Calculated properties

## Sn2NF in Pmn2_1, -1% axial strain in the [100] direction
DFT-LDA results
E(ε) − E(0): 0.456 meV per atom
stress along the uniaxial loading direction (positive for tension): -0.798 GPa

## indium monotelluride in Fm-3m
r2SCAN+D3(BJ) results
DOS near E_F (about ±0.2 eV): 0.453 states/eV per atom

## magnesium germanium nitride in R-3m
GGA-PBE results
Debye temperature from elastic constants: 803.2 K

## PbHgSeTe in Pmm2
RPBE+D3 results
remark: doubtful: the gap is so narrow that the bands may be crossed or inverted
calculated E_g: 0.11 eV

## Sr2Fe2O5 in Ima2, ferromagnetic order
GGA-PBE results
formation energy per atom: -2.20 eV atom⁻¹
expt.: Sr2Fe2O5 (Ima2): formation enthalpy = -2.455 eV/atom (298 K)

## ordered NbS0.75Se1.25 in P3m1, +3% biaxial strain parallel to (0001), zero out-of-plane strain
r²SCAN results
remark: doubtful: the average over energy may be far from the value at the Fermi level itself, and can even change the other way
DOS near E_F (about ±0.4 eV): 0.715 states/eV per atom

## Ag2Al2SeS3 in C2, (001)-plane biaxial strain: -1.5%
MACE-MPA-0 (machine-learned potential) results
E(ε) − E(0): 2.135 meV per atom
mean in-plane stress (negative in compression): -1.010 GPa

## Fe2TaNbO8 in Imm2
GGA-PBEsol results
remark: not the ground state
largest local magnetic moment (spin contribution): 4.001 μ_B

## MnPdAgIn in F-43m
GGA-PBEsol results
atomic volume: 16.4 Å^3/atom

## ordered AlP0.75Sb0.25 in R3m, -2% axial strain in the [0001] direction
GFN1-xTB (tight binding) results
atomic volume: 22.0 Å^3/atom

## YLuO3 in P3m1, +3.6% biaxial strain parallel to (0001), zero out-of-plane strain
revTPSS results
E(ε) − E(0): 38.49 meV per atom
mean in-plane stress (negative in compression): 12.44 GPa

## NdNiO3 in Pnma
PBE+U results
atomic volume: 11.6 Å^3/atom
expt.: volume = 11.03 Å³/atom (diffraction)